DFT results

With HSE06, we obtain for NbCu3Se4 (space group #215) (on the lattice of Cu3NbS4) a calculated band gap of 2.0 eV. In experiments on unstrained NbCu3Se4 (P-43m), the band gap is 2.17 eV (powder, diffuse reflectance edge).
Calculations on AlInN2 (space group #160) (at 1.5 GPa) with PBE0@PBE yield a calculated band gap of 2.6 eV. In the lab, Al0.5In0.5N (alloy, wurtzite, P63mc) shows an optical gap of 2.56 eV (film, sputtered on sapphire, degenerate n-type 10^20-10^21 cm-3, Burstein-Moss shifted).